Computed values

Formula	Symmetry	Case	Theory	Volume [Å³ per atom]	experiment
wurtzite GaN	P63mc, no. 186	uniaxial strain ε = -1.2% along [1-100]	GFN1-xTB (tight binding)	12.9	unstrained GaN (P63mc): volume = 11.52 Å³/atom (diffraction)
ZnPbO3	R32	-	DFT-r2SCAN	12.3	-
Ba2Ir2CoRhB4	C222	-	optB88-vdW	17.1	-
Ir2SrBaGe6	Amm2, no. 38	-	PET-OMAD-S (machine-learned potential)	20.3	-
InAlZn2Ag2Se6	P1, no. 1	-	PET-MAD-S 1.6 (machine-learned potential)	25.0	-
AlSc	P21/m, no. 11	-	PET-OMat-S (machine-learned potential)	20.2	-
TaTi2SiC4	P3m1	-	AM05	12.5	-
pyrite-type ZnO2	-	(110) in-plane biaxial strain of +1%	PBEsol+D3	9.6	-
AlGaIn2Sb3As	P1, no. 1	(001) in-plane biaxial strain of -1%	DFT-HSE06	29.9	-
Rb2InBiI6	R3	at 3 GPa	PET-OMAD-S (machine-learned potential)	37.8	-
NiHfC	P-62m, no. 189	-	MS1	11.0	-
La6Al2O	Fm-3m	-	r2SCAN+SOC	28.8	-
Cd3As2O8	P-1	-	HSEsol	14.1	Cd3As2O8 (P21/c): volume = 13.91 Å³/atom (diffraction)
TaWC2	P-3m1, no. 164	-	DFT-r2SCAN	10.7	-
Hf3GeSn2	P3m1	-	DFT-r2SCAN	25.0	-
V4TiZr	F-43m, no. 216	-	DFT-PBEsol	15.1	-
Ti2Si	P4/nmm, no. 129	-	PET-OMat-S (machine-learned potential)	15.8	-
GaCu2Rh	P4/mmm, no. 123	uniaxial strain ε = +1% along [110]	r2SCAN+SOC	12.7	-
Ag7Si	Fm-3m	-	TM	16.4	-
TiWSi2	Imm2, no. 44	-	DFT-r2SCAN	14.6	-
Ba2SrNBi	P4/mmm, no. 123	-	PET-MAD-S 1.6+D3(BJ) (machine-learned potential)	31.3	-
ZnBaGe3	I4mm, no. 107	-	DFT-PBEsol	21.8	-
PtPd6Au	Fm-3m	-	GAM	16.3	-
NiZnTa	P63/mmc, no. 194	-	LAK	14.5	-
V2SnSrO8	P-3m1, no. 164	-	DFT-r2SCAN	15.4	-
Nb2S	P4/nmm, no. 129	-	SCAN+rVV10	17.1	-
PbCl4	I-42m, no. 121	under 6 GPa	PBEsol+D3(BJ)	22.3	PbCl4 (C2/c) at ambient pressure: volume = 30.40 Å³/atom (150 K, diffraction)
Mo3SnS7Te	P3m1	-	rVV10	20.5	-
BiAuOSe	P4/nmm, no. 129	-	DFT (LDA)	18.1	-
AgBO2	I-42d, no. 122	-	r2SCAN+D4	9.2	-
Si5C3	Amm2, no. 38	under 8 GPa	DFT-PBEsol	11.5	-
CaSb2O6	C2/m, no. 12	-	optB86b-vdW	14.1	CaSb2O6 (P-31m): volume = 13.27 Å³/atom (294 K, diffraction)